defect chalcopyrite HgIn2Te4 [I-4] by r2SCAN+rVV10 => cell volume per atom 35.1 Å³/atom; vs expt.: volume 33.81 Å³/atom (diffraction)
γ-copper iodide by DFT (r2SCAN) => CBM effective mass 0.20 m_e; vs expt.: electron mass 0.3 m_e (from emission band temperature shift, exciton-electron collision emission)
Pb3Sb2Te6 [R-3m] by hybrid DFT (HSE06) => calculated band-gap energy 0.71 eV
Ta2CN [R-3m, No. 166] by DFT (r2SCAN) => hyperbolic bandwidth 0.72 eV, chroma C* 3, L* 85, CIELAB a* 2, CIELAB yellow-blue coordinate b* 3, lowest principal plasma energy 4.40 eV